{"compound": "monoclinic CaLaMgO6Sb", "space_group": "Pc, monoclinic", "method": "HSE06", "ΔE_f [eV atom⁻¹]": -2.7}
{"compound": "GeAs2Te4", "space_group": "R-3m", "system": "no spin", "method": "r2SCAN+D4", "calculated electronic band gap [eV]": 0.3}
{"compound": "monoclinic Mo2O6Sc", "space_group": "P21, monoclinic", "method": "r2SCAN+U", "bulk modulus [GPa]": 215}
{"compound": "monoclinic In2Se2Te", "space_group": "Cc, monoclinic", "method": "r2SCAN+rVV10", "ΔE_f [eV atom⁻¹]": -0.6}
{"compound": "Sc2CuSb4", "space_group": "P-4m2", "system": "(001) surface", "method": "r2SCAN", "γ_surf [J m⁻²]": 0.5}
{"compound": "ilmenite-type ZnTiO3", "space_group": "R-3", "system": "(0001) surface, slab: large", "method": "the study of adsorption in HSE06 (starting from r2SCAN's structures)", "adsorption energy E_ads of H2O calculated with the HSE06 hybrid functional [eV]": -0.68, "adsorption energy E_ads of NH3 calculated with the HSE06 hybrid functional [eV]": -0.95, "adsorption energy of H2O relative to that of NH3 at the HSE06 level [eV]": 0.27}
{"compound": "monoclinic zinc arsenate (Zn3(AsO4)2)", "space_group": "P21/c, monoclinic", "method": "r2SCAN", "crystallographic density D_x [g/cm^3]": 4.58, "energy above the lowest-energy combination of other phases [meV/atom]": 6, "atomization energy per atom [eV atom⁻¹]": 4.05, "experiment": "Zn3(AsO4)2 (phase not stated): density 4.913 g/cm³ (288 K)"}
{"compound": "hexagonal InN3Zr4", "space_group": "P63/mmc, hexagonal", "method": "r2SCAN", "cell volume per atom [A^3/atom]": 15}
{"compound": "orthorhombic AsGaSZn", "space_group": "Pca21, orthorhombic", "method": "HSE06+D3", "calculated electronic band gap [eV]": 2.5}
{"compound": "chalcopyrite CuAlS2", "space_group": "I-42d", "method": "DD-RSH-CAM with spin-orbit coupling", "calculated electronic band gap [eV]": 3.9, "experiment": "band gap 3.49 eV (300 K, optical)"}
{"compound": "cubic tribarium tungstate (Ba3WO6)", "space_group": "Fm-3m, cubic", "method": "HSE06", "calculated electronic band gap [eV]": 4.1}
{"compound": "trigonal Ag2CaS2", "space_group": "P-3m1, trigonal", "method": "r2SCAN", "elastic shear modulus [GPa]": 29, "Young's modulus of elasticity [GPa]": 76}
{"compound": "monoclinic Cs3InO3", "space_group": "P21/c, monoclinic", "method": "an optimally tuned hybrid (PBE-based, with a spin-orbit correction)", "calculated energy difference ΔE_g between the smallest direct and fundamental band gaps using the optimally tuned (OT) hybrid [eV]": 0.01}
{"compound": "Y3In", "space_group": "P63/mmc", "method": "r2SCAN", "cell volume per atom [A^3/atom]": 29}
{"compound": "orthorhombic AlCo3Fe2", "space_group": "Cmmm, orthorhombic", "method": "r2SCAN", "cell volume per atom [A^3/atom]": 11}
{"compound": "trigonal Cd7MgO8(10-10) slab", "space_group": "P3m1, trigonal", "method": "the study of adsorption in HSE06 (starting from r2SCAN's structures)", "E_ad of H using HSE06 [eV]": -0.91}
{"compound": "orthorhombic AuCs3Si4(010) slab", "space_group": "Pmmn, orthorhombic", "method": "r2SCAN", "γ_surf [J m⁻²]": 0.2}
{"compound": "defect chalcopyrite zinc indium selenide(102) slab", "method": "r2SCAN", "γ_surf [J m⁻²]": 0.5}
{"compound": "tetragonal CGa2LuMn2", "space_group": "P4/mmm, tetragonal", "method": "a learned potential, on slabs that it relaxed and DFT didn't", "weighted surface energy ⟨γ⟩ from the Wulff construction (slabs optimised with an ML potential, not with DFT) [J m⁻²]": 1.85, "percentage area of the dominant form in the equilibrium habit, from slabs optimised with a machine-learned interatomic potential and not DFT [%]": 37, "equilibrium crystal shape (ECS) flatness (slabs relaxed by ML potential, not DFT)": 1.23, "Wulff shape elongation (MLIP-relaxed slabs, no DFT relaxation)": 1, "Wulff shape sphericity (MLIP-relaxed slabs, no DFT relaxation)": 0.97}
{"compound": "tetragonal Ga8RhSc2", "space_group": "P4/mmm, tetragonal", "method": "r2SCAN", "cell volume per atom [A^3/atom]": 17}
{"compound": "orthorhombic InO3Sb", "space_group": "Pna21, orthorhombic", "method": "r2SCAN", "elastic shear modulus [GPa]": 37, "Young's modulus of elasticity [GPa]": 99}
{"compound": "monoclinic BSe3Tl", "space_group": "Cc, monoclinic", "method": "a search for surface states (r2SCAN+rVV10)", "calculated intrusion of empty surface bands into the bulk gap [eV]": 0.00, "calculated intrusion of filled surface bands into the bulk gap [eV]": 0.00, "calculated portion of the bandgap spanned by surface states [eV]": 0.00}
{"compound": "rhombohedral Al53InN54", "space_group": "R3, rhombohedral", "method": "r2SCAN", "magnetic moment per atom [Bohr magnetons per atom]": 0.0}
{"compound": "monoclinic NbS4Se2Ta2(001) slab", "space_group": "Cm, monoclinic", "method": "r2SCAN+D4", "γ_surf [J m⁻²]": 0.1}